Calculated properties

When L10 PtV (+1% strain applied along the [001] axis) is calculated with optB88-vdW, the volume is 14.4 Å3/atom. As measured, unstrained PtV (P4/mmm) has a volume of 14.08 Å³/atom (diffraction). We ran PET-OMAD-S+D3(BJ) (machine-learned potential) on ZnAlSbTe in R3m and found that its volume is 27.6 Å3/atom. When AgCuCl6 in R-3 is calculated with LDA, the volume is 20.1 Å3/atom. When AlInCuLiSe<sub>4</sub> in I-4 is calculated with PBEsol, the volume is 23.3 Å3/atom. We ran AM05 on Zr4CN in Cmmm and found that its volume is 16.2 Å3/atom. We ran r2SCAN+rVV10 on Hf<sub>3</sub>WSe<sub>8</sub> in P-6m2 and found that its volume is 24.0 Å3/atom. When Sr<sub>2</sub>F<sub>2</sub>ClBr in P4mm is calculated with PET-MAD-S 1.6 (machine-learned potential), the volume is 21.1 Å3/atom. When VYSe<sub>4</sub> in I4<sub>1</sub>/a is calculated with HSE06, the volume is 24.9 Å3/atom. When Hg<sub>3</sub>La<sub>2</sub>Sr in P4/mmm is calculated with PET-OMAD-S (machine-learned potential), the volume is 28.8 Å3/atom. We ran PBEsol on AlTlPAs in R3m and found that its volume is 24.9 Å3/atom. We ran HSE06 on Al<sub>2</sub>GaCuIr<sub>2</sub>Ti<sub>3</sub> in Amm2 and found that its volume is 14.7 Å3/atom. We ran MACE-MPA-0 (machine-learned potential) on Nb3Co2In3 in P-62m and found that its volume is 17.2 Å3/atom. When InNi<sub>2</sub>Nb in P4/mmm is calculated with LDA, the volume is 14.3 Å3/atom. We ran PET-OMat-S+D3(BJ) (machine-learned potential) on Al3PAsSb in C2221 (at 1.5 GPa) and found that its volume is 23.2 Å3/atom. When IrNbTaTi in F-43m (biaxially strained by -1% in the (001) plane) is calculated with MS1, the volume is 15.8 Å3/atom. We ran BLYP on SnMo<sub>2</sub>C in P-6m2 and found that its volume is 15.5 Å3/atom.